Simulation summary

PbMgSSe [C2/m] was studied in vdW-DF2, where its hole mass (harmonic mean over directions) equals 0.443 m_e.

Within GGA-PBEsol, La4Se3SCl4 [Pm] ((001)-plane biaxial strain: +1.2%) is found to have a volume of 24 Å³/atom.

BaCaAu2Sb2 [P-3m1] was studied in revTPSS (remark: doubtful: it includes the strain energy of another functional's geometry), where its formation energy equals -0.9 eV/atom.

ordered Ba0.5Sr0.5WO4 [I-4] was studied in GGA-PBEsol, where its volume equals 15 Å³/atom.

Within GGA-PBEsol, La3RuBi [R3m] is found to have a lattice constant a of 7.616 Å, a lattice constant c of 9.331 Å, a density of 7.724 g/cm³, a mean distance to the nearest neighbour of 2.899 Å and a mean distance from Ru to its 6 nearest neighbours of 2.693 Å.

Within r2SCAN meta-GGA, KGaSe2 [C2/c] ((001)-plane biaxial strain: +0.8%) is found to have an energy relative to the unstrained cell of 0.314 meV/atom and a mean in-plane stress, positive in tension of 0.201 GPa.

Within GGA-PBEsol, Ta2SbAsO10 [P-4] is found to have a formation energy of -2.0 eV/atom.

Fe5Ga [Cmmm] ((001)-plane biaxial strain: +0.8%) was studied in MS-PBEl, where its density of states within about 0.2 eV of the Fermi level equals 0.581 states/eV per atom, its spin polarisation near the Fermi level equals -19.02 % and its largest spin moment on one atom equals 2.593 μB.

V2Ru [P-3m1] was studied in HSE06 hybrid DFT, where its lowest optical phonon at the zone centre (negative if imaginary) equals 212.0 cm⁻¹.

Er3InO [Pm-3m] was studied in HSE06 hybrid DFT, where its net magnetic moment equals 1.9 μB/atom.

Within rev-vdW-DF2, V2Sn [I4/mmm] is found to have a lowest optical phonon at the zone centre (negative if imaginary) of 173.1 cm⁻¹.

Within r2SCAN meta-GGA, MgInAlO4 [Imma] is found to have a hole mass (harmonic mean over directions) of 1.441 m_e.

Within rVV10, ZrSn2Se6 [P-3m1] is found to have a computed band gap of 0.2 eV.

MgAs2P2 [P21/c] was studied in PBEsol+D3, where its formation energy equals -0.2 eV/atom.

Within HSE06 hybrid DFT, K2TiF6 [Fm-3m] is found to have a volume of 16 Å³/atom. In experiments on K2TiF6 (P-3m1), the volume is 14.63 Å³/atom (diffraction).

Within r2SCAN meta-GGA, β-Fe2Ge is found to have a density of states within about 0.2 eV of the Fermi level of 0.683 states/eV per atom, a spin polarisation near the Fermi level of -59.41 % and a largest spin moment on one atom of 2.756 μB.